| crystal | space group | system | theory | remark | result | experimental value |
|---|---|---|---|---|---|---|
| orthorhombic OsB<sub>2</sub> | - | - | vdW-DF2 | - | orientation-averaged shear modulus G 156 GPa; isotropic modulus of elasticity E 392 GPa; Poisson's ratio of a randomly oriented polycrystal 0.256; single-crystal elastic constant C11 478 GPa; single-crystal elastic constant C12 139 GPa; single-crystal elastic constant C13 103 GPa | Young's modulus 410 GPa (polycrystal, nanoindentation) |
| holmium cobalt oxide HoCoO<sub>3</sub> | Pnma | - | PBE+D3 | - | volume 10.2 Å³/atom | volume 10.27 Å³/atom (diffraction) |
| VAlTe<sub>2</sub>O<sub>8</sub> | P2<sub>1</sub>/c | - | revTPSS | - | ΔH<sub>f</sub> -1.82 eV per atom | - |
| antifluorite SnMg<sub>2</sub> | - | - | revPBE+D3 | - | computed electronic band gap 0.00 eV | band gap 0.35 eV (antifluorite, at 0 K) |
| neodymium aluminum germanide NdAlGe | I4<sub>1</sub>md | - | BEEF-vdW | - | longitudinal sound velocity 4.97 km s⁻¹; transverse acoustic velocity 2.98 km s⁻¹; Θ<sub>D</sub> 346 K | - |
| Al<sub>2</sub>MgO<sub>4</sub> spinel | Fd-3m | - | DFT-LDA | the highest polar mode's | TO phonon frequency at Γ 678 cm-1 | - |
| strontium bismuth oxide SrBi<sub>2</sub>O<sub>6</sub> | P-31m | - | HSE | - | volume 15.9 Å³/atom | volume 15.77 Å³/atom (diffraction) |
| rutile ZnF<sub>2</sub> | - | - | B3LYP | of the electrons alone, at long wavelengths | refraction index 1.52; linear birefringence 0.0335 | refractive index 1.497 (rutile, single crystal) |
| CrP4 | C2/c | - | r²SCANh | - | net spin moment 0.40 Bohr magnetons per atom | - |
| C54-TiSi<sub>2</sub> | - | - | vdW-DF-cx | - | ΔH<sub>f</sub> -0.62 eV per atom | formation enthalpy -170.9 kJ/mol (powder, high-temperature calorimetry) |
| V<sub>2</sub>Ba<sub>2</sub>Te<sub>2</sub>O<sub>11</sub> | P2<sub>1</sub>/m | on the r2SCAN structure | HLE17 | - | computed lowest direct bandgap 3.34 eV | - |
| lithium gallium sulfide LiGaS<sub>2</sub> | Pna2<sub>1</sub> | - | HSE | - | computed electronic band gap 4.24 eV | band gap 4.15 eV |
| orthorhombic perovskite MgNaF<sub>3</sub> | - | - | AM05 | - | volume 11.6 Å³/atom | volume 11.15 Å³/atom (4 K, diffraction) |
| Tl3AsSe3 | R3m | - | HSE | - | single-crystal elastic constant C33 17.4 GPa; single-crystal elastic constant C44 4.0 GPa; single-crystal elastic constant C66 4.1 GPa | C33 37.2 GPa (acoustic velocity), C44 8.15 GPa (acoustic velocity) |
| GdCd4O(BO3)3 | Cm | - | LAK | - | Gd spin moment 6.90 μ_B | - |
| cubic SrTiO3 | Pm-3m | - | PBE0 | - | volume 11.8 Å³/atom | volume 11.85 Å³/atom (diffraction) |